Simulation summary

rSCAN gives marcasite FeTe2 (Pnnm) (remark: doubtful: it includes the strain energy of another functional's geometry) a heat of formation of -0.1 eV per atom. Experimentally, FeTe2 (Pnnm) has a formation enthalpy of -17.3 kcal/mol (ε, 298 K).

r2SCAN+rVV10 gives TaNbWS6 (Cm) (remark: doubtful: it includes the strain energy of another functional's geometry) a heat of formation of -1.2 eV per atom.

rev-vdW-DF2 gives a sheet of WMoS3Se (Cm) (1 layer) (remark: doubtful: it includes the strain energy of another functional's geometry) a heat of formation of -0.8 eV per atom.

LAK predicts that monoclinic VNbTa2O10 (Pm, monoclinic) (remark: doubtful: it includes the strain energy of another functional's geometry) has a heat of formation of -2.8 eV per atom.

PBE+D3 gives trigonal ordered Mg0.5Hg0.5Se (P3m1, trigonal) (remark: doubtful: it includes the strain energy of another functional's geometry) a heat of formation of -0.7 eV per atom.

PET-OMAD-S (machine-learned potential) gives tetragonal Pb2Pd (I4/mcm, tetragonal) a heat of formation of -0.2 eV per atom.

DFT-r2SCAN gives orthorhombic SnGe2SiO8 (Pmmn, orthorhombic) a heat of formation of -2.1 eV per atom.

DFT-r2SCAN predicts that tetragonal CsTeO4 (I4_1/amd, tetragonal) has a heat of formation of -0.8 eV per atom.

DFT-PBE predicts that triclinic Ag3LiC2O6 (P1, triclinic) (remark: doubtful: it includes the strain energy of another functional's geometry) has a heat of formation of -1.0 eV per atom.

DFT-PBEsol gives orthorhombic Co2W2BP (Pmn2_1, orthorhombic) a heat of formation of -0.5 eV per atom.

PBE+D3(BJ) gives Ga6TeS2Se3 (P321) a heat of formation of -0.6 eV per atom.

PET-OMat-S (machine-learned potential) gives tetragonal Ni2Fe3Mn (P4/mmm, tetragonal) a heat of formation of 0.0 eV per atom.

DFT (LDA) predicts that SnGeSb4Te8 (Cm) (remark: doubtful: it includes the strain energy of another functional's geometry) has a heat of formation of -0.1 eV per atom.

DFT-PBE gives monoclinic FeMn3Li4As4O16 (Pm, monoclinic) (remark: not the ground state) a heat of formation of -1.5 eV per atom.

MACE-MPA-0 (machine-learned potential) gives an ultrathin sheet of hexagonal gallium monotelluride (1L) (remark: doubtful: it includes the strain energy of another functional's geometry) a heat of formation of -0.4 eV per atom.

RPBE+D3 gives an ultrathin sheet of monoclinic BiSb3Se2Te4 (Cm, monoclinic) (1L) (remark: doubtful: it includes the strain energy of another functional's geometry) a heat of formation of -0.2 eV per atom.

r2SCAN+rVV10 predicts that tetragonal chromium(III) tantalate (CrTaO4) (I4_1md, tetragonal) has a heat of formation of -2.9 eV per atom.

PET-OMat-S (machine-learned potential) gives rhombohedral Al2CS (R3m, rhombohedral) a heat of formation of -0.5 eV per atom.

PBE+D3(BJ) gives an ultrathin sheet of rhombohedral cadmium dichloride (CdCl2) (R-3m, rhombohedral) (1L) a heat of formation of -1.1 eV per atom.

DFT-PBEsol gives an ultrathin sheet of PtSnS2TeSe a heat of formation of -0.3 eV per atom.

SevenNet-l3i5 (machine-learned potential) predicts that tetragonal cadmium monoxide (CdO) (P4_2/mnm, tetragonal) has a heat of formation of -1.0 eV per atom. As measured, CdO (fcc, Fm-3m) has a formation enthalpy of -1.338 eV/atom (298 K).

DFT-PBEsol predicts that monoclinic ordered Hf0.5Ti0.5O2 (P2/c, monoclinic) has a heat of formation of -3.4 eV per atom. Experimentally, Hf0.5Ti0.5O2 (orthorhombic alpha-PbO2 type, disordered, Pbcn) has a formation enthalpy of -3.513 eV/atom (powder, 298 K, oxide-melt solution calorimetry with tabulated oxide enthalpies).

DFT-PBEsol gives theta-aluminum(III) oxide (C2/m, monoclinic) a heat of formation of -3.1 eV per atom. In the lab, Al2O3 (phase not stated) shows a formation enthalpy of -1676 kJ/mol (298.15 K).

r2SCAN+rVV10 predicts that rhombohedral ordered In1.5Al0.5O3 (R3, rhombohedral) has a heat of formation of -2.2 eV per atom.

DFT-r2SCAN gives orthorhombic Ir3NiGe2Si2 (Fmm2, orthorhombic) a heat of formation of -0.3 eV per atom.

PET-OMat-S (machine-learned potential) gives monoclinic PdNiPt4Si3 (Pm, monoclinic) a heat of formation of -0.6 eV per atom.

PET-OMat-S (machine-learned potential) gives cubic Cr4CuMgSe8 (F-43m, cubic) a heat of formation of -0.6 eV per atom.

DFT-PBEsol predicts that orthorhombic GaIn2As3 (Imm2, orthorhombic) has a heat of formation of -0.2 eV per atom.

DFT (LDA) predicts that monoclinic BiSc2SbSe4Te2 (Cm, monoclinic) (remark: doubtful: it includes the strain energy of another functional's geometry) has a heat of formation of -1.0 eV per atom.

PBEsol+D3(BJ) predicts that hexagonal Sb2Ge3O9 (P6_3/m, hexagonal) (remark: doubtful: it includes the strain energy of another functional's geometry) has a heat of formation of -1.6 eV per atom.

DFT (LDA) predicts that rhombohedral IrRu (R-3m, rhombohedral) (remark: doubtful: it includes the strain energy of another functional's geometry) has a heat of formation of 0.0 eV per atom.

DFT-r2SCAN gives monoclinic ordered W0.5Mo0.5Si2 (P2_1/m, monoclinic) a heat of formation of -0.4 eV per atom.